DFT results

| formula | space group | system | experiment | functional | result |
|---|---|---|---|---|---|
| BaSrMgAs2 | Cmc21 | (010) surface, 17.3 Å film | - | PBEsol | surface energy per unit area 0.69 J m-2 |
| orthorhombic magnesium germanium nitride | - | zinc dopant on a magnesium site (Zn_Mg), 1 in 8 | MgGeN2 (Pna21): band gap 4.28 eV (film, optical transmittance) | vdW-DF-C09 | theoretical max. energy gap near EF 2.757 eV; theoretical HOMO-LUMO gap 2.757 eV |